Simulation summary

Task: estimate the r2SCAN+rVV10 result for PtNiS2 (space group Pmc21, No. 26).
Answer: mean atomic volume 15.6 Å³/atom

Q: What does r2SCAN+U give for Fe2BiSbO6 (space group Cmc21, No. 36)?
A: The mean atomic volume is 13.6 Å³/atom.

Q: What does r2SCAN+rVV10 give for LaAsS (space group Pnma)?
A: The mean atomic volume is 23.7 Å³/atom.

Task: estimate the r2SCAN meta-GGA result for LiMgGe3N5 (space group P21) (no spin).
Answer: mean atomic volume 11.3 Å³/atom

Q: What does r2SCAN meta-GGA give for FePd2 (space group I4/mmm)?
A: The mean atomic volume is 14.3 Å³/atom.

Q: What does r2SCAN meta-GGA give for sodium niobium oxide (space group C2/c, No. 15)?
A: The mean atomic volume is 14.2 Å³/atom.
In experiments on NaNbO3 (Pbcm), the volume is 11.88 Å³/atom (diffraction).

Task: estimate the r2SCAN+U result for CrYSbO6 (space group Cc, No. 9).
Answer: mean atomic volume 12.2 Å³/atom

Task: estimate the r2SCAN+U result for VCsF3 (space group P63/mmc, No. 194).
Answer: mean atomic volume 16.3 Å³/atom

Q: What does r2SCAN meta-GGA give for SrGePN3 (space group P21, No. 4)?
A: The mean atomic volume is 13.9 Å³/atom.

Q: What does r2SCAN meta-GGA give for SrSb2Te4 (space group P21/m, No. 11)?
A: The mean atomic volume is 39.1 Å³/atom.

Task: estimate the r2SCAN+rVV10 result for Y2TiO7 (space group P21/m, No. 11).
Answer: mean atomic volume 14.3 Å³/atom

Q: What does HSE06 hybrid DFT give for RuSr3O5 (space group P4/mbm, No. 127)?
A: The mean atomic volume is 14.6 Å³/atom.

Task: estimate the r2SCAN+U result for Mn ferrite (space group R-3, No. 148).
Answer: mean atomic volume 14.2 Å³/atom
When MnFe2O4 (Fd-3m) is measured, the volume is 10.96 Å³/atom (diffraction).

Task: estimate the r2SCAN meta-GGA result for AlTi3N5 (space group C2/m).
Answer: mean atomic volume 10.4 Å³/atom

Q: What does r2SCAN meta-GGA give for GaCuTi6 (space group P3m1, No. 156)?
A: The mean atomic volume is 16.1 Å³/atom.

Q: What does r2SCAN+rVV10 give for KC12PF6 (space group P-1, No. 2)?
A: The mean atomic volume is 12.3 Å³/atom.

Q: What does r2SCAN+rVV10 give for Mo2HfO5 (space group P-1, No. 2)?
A: The mean atomic volume is 11.1 Å³/atom.

Task: estimate the r2SCAN+rVV10 result for HgNaAs (space group Cmcm, No. 63).
Answer: mean atomic volume 25.8 Å³/atom

Task: estimate the r2SCAN meta-GGA result for Mo11Si5 (space group Fmm2, No. 42) (NM calculation).
Answer: mean atomic volume 14.5 Å³/atom

Q: What does r2SCAN+rVV10 give for Cu2BeGeSe4 (space group I-4)?
A: The mean atomic volume is 20.0 Å³/atom.

Task: estimate the HSEsol result for Cs2SbICl5 (space group P4/mmm).
Answer: mean atomic volume 34.2 Å³/atom

Task: estimate the r2SCAN meta-GGA result for Nb2Ta4C5 (space group C2/m, No. 12).
Answer: mean atomic volume 12.0 Å³/atom

Q: What does r2SCAN meta-GGA give for Zn2GeO3 (space group P212121, No. 19)?
A: The mean atomic volume is 13.3 Å³/atom.

Task: estimate the r2SCAN+rVV10 result for Fe2SiO3Se (space group Pbcm, No. 57).
Answer: mean atomic volume 13.4 Å³/atom